Simulation summary

Q: What does hybrid DFT (HSE06) give for Sc6Bi2SbTe3 [C2/m, No. 12]?
A: The mean atomic volume is 25.8 Å³/atom.

Q: What does HSE06+BSE give for COSe [R3m] (+1.5% biaxial strain in the (10-10) plane)?
A: The lowest direct exciton binding energy is 3.667 eV and the spectral position of the lowest-energy bright exciton is 4.013 eV.

Q: What does HISS give for UMn2Ge2 [I4/mmm, No. 139] (+1.2% biaxial strain in the (001) plane)?
A: The net magnetic moment μ is 2.26 μ_B/atom.
In experiments on UMn2Ge2 (I4/mmm), the net moment is 1.2 μB/atom (roughly, at a low temperature, by pulsed-field magnetisation, on a single crystal).

Q: What does DFT (r2SCAN) give for Nb5Se4 [I4/m, No. 87] (-0.75% uniaxial strain along [100])?
A: The lattice parameter c is 3.452 Å, the ρ is 7.612 g/cc, the mean distance to the closest neighbouring atom is 2.637 Å, the shortest Nb–neighbor distance in the first coordination shell is 2.603 Å, the maximum distance from Nb to its first-shell neighbors is 2.884 Å and the average transverse strain is 0.298 %.
Experimentally, unstrained Nb5Se4 (Ti5Te4 type, I4/m) has a = 9.871, c = 3.453 Å.

Q: What does MACE-MPA-0 (machine-learned potential) give for MgFe2O3 [Immm, No. 71]?
A: The mean atomic volume is 10.6 Å³/atom.

Task: estimate the MACE-MPA-0 (machine-learned potential) result for AgCu2Bi4 [R-3m, No. 166] (at 1.5 GPa).
Answer: mean atomic volume 24.4 Å³/atom

Task: estimate the EAM (force field) result for CuPtNi2Al2 [Amm2, No. 38] (-0.8% uniaxial strain along [001]).
Answer: elastic strain energy 0.179 meV/atom and uniaxial stress (tension positive) -0.521 GPa

Q: What does hybrid DFT (HSE06) give for PbHg3SSe3 [P3m1, No. 156] (-3% biaxial strain in the (0001) plane)?
A: The calculated minimum direct band gap is 0.682 eV, the elastic strain energy is 13.68 meV/atom and the ⟨σ∥⟩ (tension positive) is -2.465 GPa.

Task: estimate the hybrid DFT (HSE06) result for Mn3AsCl2Br [Pm, No. 6] (-1.5% biaxial strain in the (010) plane).
Answer: net magnetic moment μ 2.14 μ_B/atom

Q: What does PET-MAD-S 1.6 (machine-learned potential) give for Mo3C2 [P4/mbm, No. 127]?
A: The mean atomic volume is 10.9 Å³/atom.

Task: estimate the DFT (r2SCAN) result for TaWCo3 [Cc, No. 9].
Answer: mean atomic volume 12.7 Å³/atom

Task: estimate the hybrid DFT (HSE06) result for molybdenum monoboride [I41/amd, No. 141] (at 10 GPa).
Answer: DOS within ~0.2 eV of EF 0.244 states/eV per atom

Task: estimate the DFT (PBEsol) result for Ti3Zn [I4/mmm, No. 139].
Answer: heat of formation -0.12 eV per atom

Q: What does HSE06+D3(BJ) give for Mo2WSnS8 [Amm2, No. 38]?
A: The calculated Eg is 0.00 eV.

Q: What does r²SCAN+D3(BJ)-ATM give for Li10Zn4O9 [P42/nmc] (+1% biaxial strain in the (001) plane)?
A: The effective mass of electrons is 0.52 m₀.

Task: estimate the DFT (r2SCAN) result for Cd4MgSTe4 [Cm].
Answer: calculated minimum direct band gap 1.304 eV

Task: estimate the DFT (r2SCAN) result for MgZnS2 [Cc, No. 9].
Answer: mean atomic volume 21.0 Å³/atom

Q: What does DFT (PBEsol) give for Mg2Si [Fm-3m]?
A: The heat of formation is -0.16 eV per atom.
Experimentally, it has a formation enthalpy of -67 kJ/mol, or -0.23 eV/atom.

Task: estimate the DFT (PBEsol) result for Cs5CuO2Te [P4/mmm, No. 123].
Answer: minimum optical phonon frequency ω_min at the Γ point (imaginary modes negative) 33.03 cm-1

Q: What does DFT (PBEsol) give for Sr4BiBr5 [C2/m, No. 12] (remark: without LO-TO splitting)?
A: The highest-frequency Γ mode without LO–TO splitting is 150 cm-1.

Q: What does hybrid DFT (HSE06) give for HgCoC4N4Se4 [I-4] (+1.6% biaxial strain in the (001) plane, other dimensions held)?
A: The mean distance to the closest neighbouring atom is 1.508 Å, the shortest C–neighbor distance in the first coordination shell is 1.158 Å and the maximum distance from C to its first-shell neighbors is 1.158 Å.

Task: estimate the r²SCAN+D3(BJ) result for MgCdGe2As4 [P1] (remark: doubtful: it includes the strain energy of another functional's geometry).
Answer: configurational energy (I-4 ordering taken as zero) 0.368 meV/atom

Q: What does optB88-vdW give for HfZrCu2Ga2 [P-6m2] (+1% uniaxial strain along [0001])?
A: The DOS within ~0.4 eV of EF is 0.678 states/eV per atom.

Task: estimate the WC result for Ta5Mn4Co [P4/mmm, No. 123].
Answer: DOS within ~0.2 eV of EF 0.415 states/eV per atom, electron spin polarization in an energy window around EF 16.68 % and maximum atom-resolved spin moment 1.172 Bohr magnetons